Simulation summary

Calculations on Ni2InSb in Pmn21, no. 31 with GGA-PBE yield a theoretical band gap E_g of 0.0 eV.
With HSE, we obtain for sperrylite (PtAs2) a theoretical band gap E_g of 0.7 eV. In experiments on it, the band gap is 0.5 eV.
Calculations on ilmenite-type ZnTiO3 with GGA-PBE yield a theoretical band gap E_g of 3.1 eV. Measurements on ZnTiO3 (R-3) find a band gap of 3.1 eV.
Calculations on a (100)-oriented surface of ordered Sn0.5Ge0.5O2 in Cmmm, no. 65 (d_slab = 9.7 Å) with GGA-PBEsol yield a theoretical band gap E_g of 0.6 eV.
Calculations on a (10-10)-oriented surface of LiCu2Cd in P63/mmc, no. 194 (d_slab = 11.0 Å) with GGA-PBEsol yield a theoretical band gap E_g of 0.0 eV.
Calculations on a (0001)-oriented surface of Mg2Pt3O8 in R-3m, no. 166 (d_slab = 14.5 Å) with HSEsol yield a theoretical band gap E_g of 3.0 eV.
With GGA-PBE, we obtain for a (001)-oriented surface of scheelite-type RbTcO4 in I41/a, no. 88 (d_slab = 9.8 Å) a theoretical band gap E_g of 3.4 eV.
With HSE06@PBE, we obtain for a (11-20)-oriented surface of ordered Mg0.5Zn0.5Se in R3m, no. 160 (d_slab = 6.2 Å) a theoretical band gap E_g of 3.2 eV.
Calculations on a slab model of the (100) surface of TaPO5 (approximately 10 Å thick, indexed in the unit cell of the ordered structure) with rVV10 yield a theoretical band gap E_g of 2.5 eV.
With GGA-PBE, we obtain for a (11-20)-oriented surface of rhombohedral perovskite LaAlO3 (d_slab = 5.4 Å) a theoretical band gap E_g of 3.6 eV. In experiments on bulk LaAlO3 (perovskite, R-3c), the band gap is 5.6 eV.
With AM05, we obtain for a (010)-oriented surface of AuCuIn8 in C222, no. 21 (d_slab = 12.2 Å) a theoretical band gap E_g of 0.0 eV.
With HSE06@PBE, we obtain for a (110)-oriented surface of ordered PbSe0.5Te0.5 in P4mm, no. 99 (d_slab = 9.5 Å) a theoretical band gap E_g of 1.0 eV. When bulk PbSe0.5Te0.5 (alloy, Fm-3m) is measured, the band gap is 0.3 eV (300 K, optical gap).